Computed values

[PBEsol] Y6AlGaN2 [Fm-3m], +6.75% shear strain between [110] and [001] (remark: without LO-TO splitting): ω_max(Γ) = 444 1/cm
[PBEsol] Cu₂CdMg [Fm3̄m] (remark: without LO-TO splitting): ω_max(Γ) = 257 1/cm
[AM05] CuYOS [P4/nmm], P = 5 GPa (remark: without LO-TO splitting): ω_max(Γ) = 568 1/cm
[PET-OMat-S (machine-learned potential)] AlAu₂Mg [P6₃/mmc] (remark: without LO-TO splitting): ω_max(Γ) = 262 1/cm
[r2SCAN] SrLiBi [P63/mmc] (remark: without LO-TO splitting): ω_max(Γ) = 348 1/cm
[MACE-MPA-0 (machine-learned potential)] Ta₂Se₃ [P2₁/m] (remark: without LO-TO splitting): ω_max(Γ) = 240 1/cm
[MACE-MPA-0 (machine-learned potential)] TlNa₂PO₄ [I4̄2m] (remark: without LO-TO splitting): ω_max(Γ) = 913 1/cm
[r2SCAN] IrRbAgKH₆ [F4̄3m] (remark: without LO-TO splitting): ω_max(Γ) = 2261 1/cm
[vdW-DF2] Mg₂SeTe [P4/mmm] (remark: without LO-TO splitting): ω_max(Γ) = 202 1/cm
[PBEsol] Al₅ScN₆ [P4̄m2], ε_biax = +1.6% in the (110) plane (remark: without LO-TO splitting): ω_max(Γ) = 822 1/cm
[PBEsol] InAuZr [P6₃mc] (remark: without LO-TO splitting): ω_max(Γ) = 189 1/cm
[PBEsol+D3] cubic BAs [F-43m], +1.5% uniaxial strain along [001] (remark: without LO-TO splitting): ω_max(Γ) = 692 1/cm; vs experiment: unstrained BAs (zinc blende, F-43m): highest zone-centre phonon = 698 cm⁻¹ (single crystal, 294 K, Raman spectroscopy)